{"formula": "Al4HfTiO10", "sg": "Amm2, no. 38", "xc": "PBE0-1/3", "remark": "without LO-TO splitting", "highest optical phonon frequency at Γ [1/cm]": 899}
{"formula": "Al8PAs3Sb4", "sg": "R3m", "xc": "DFT-r2SCAN", "remark": "without LO-TO splitting", "highest optical phonon frequency at Γ [1/cm]": 433}
{"formula": "B2 nickel monoaluminide", "case": "sheared by +4.5% between the [001] and [110] axes", "xc": "DFT-r2SCAN", "remark": "without LO-TO splitting", "highest optical phonon frequency at Γ [1/cm]": 341}
{"formula": "Ta5Hg", "sg": "P4/mmm, no. 123", "case": "in the Zr5Hg lattice", "xc": "DFT-r2SCAN", "remark": "without LO-TO splitting", "highest optical phonon frequency at Γ [1/cm]": 173}
{"formula": "BaAlAu2Ga", "sg": "I-4m2, no. 119", "xc": "DFT-PBEsol", "remark": "without LO-TO splitting", "highest optical phonon frequency at Γ [1/cm]": 234}
{"formula": "GeSb4STe6", "sg": "P-3m1", "xc": "r2SCAN+rVV10", "remark": "without LO-TO splitting", "highest optical phonon frequency at Γ [1/cm]": 218}
{"formula": "magnesium sulfate", "sg": "I-4, no. 82", "case": "under uniaxial strain of +0.5% in the [001] direction", "experimental value": "unstrained MgSO4 (Pnma): highest zone-centre phonon 1256 cm⁻¹ (powder, Raman spectroscopy)", "xc": "DFT-PBEsol", "remark": "without LO-TO splitting", "highest optical phonon frequency at Γ [1/cm]": 1111}
{"formula": "CaCu4P2", "sg": "R-3m, no. 166", "case": "in the CaCu4As2 lattice", "xc": "DFT-PBEsol", "remark": "without LO-TO splitting", "highest optical phonon frequency at Γ [1/cm]": 288}
{"formula": "HfRhPdSn", "sg": "F-43m, no. 216", "xc": "DFT-PBEsol", "remark": "without LO-TO splitting", "highest optical phonon frequency at Γ [1/cm]": 157}
{"formula": "Y2BiO2", "sg": "I4/mmm, no. 139", "xc": "HISS", "remark": "without LO-TO splitting", "highest optical phonon frequency at Γ [1/cm]": 554}
{"formula": "MnSeF", "sg": "P3m1, no. 156", "case": "sheared by +2.25% between the [11-20] and [1-100] axes", "xc": "r2SCAN+rVV10", "remark": "without LO-TO splitting", "highest optical phonon frequency at Γ [1/cm]": 316}
{"formula": "Ti4Al3", "sg": "P6/mmm", "xc": "DFT-r2SCAN", "remark": "without LO-TO splitting", "highest optical phonon frequency at Γ [1/cm]": 502}
{"formula": "LiTiPdIn", "sg": "F-43m, no. 216", "xc": "BEEF-vdW", "remark": "without LO-TO splitting", "highest optical phonon frequency at Γ [1/cm]": 434}
{"formula": "RbSc2Cl7", "sg": "Cmmm", "case": "+1.5% biaxial strain in the (001) plane", "xc": "DFT-r2SCAN", "remark": "without LO-TO splitting", "highest optical phonon frequency at Γ [1/cm]": 282}
{"formula": "Sr2Ca2Bi2S", "sg": "I4/mmm, no. 139", "case": "under uniaxial strain of -4.5% in the [001] direction", "xc": "DFT-r2SCAN", "remark": "without LO-TO splitting", "highest optical phonon frequency at Γ [1/cm]": 379}
{"formula": "ReAlGe", "sg": "P4/nmm", "xc": "DFT-PBEsol", "remark": "without LO-TO splitting", "highest optical phonon frequency at Γ [1/cm]": 416}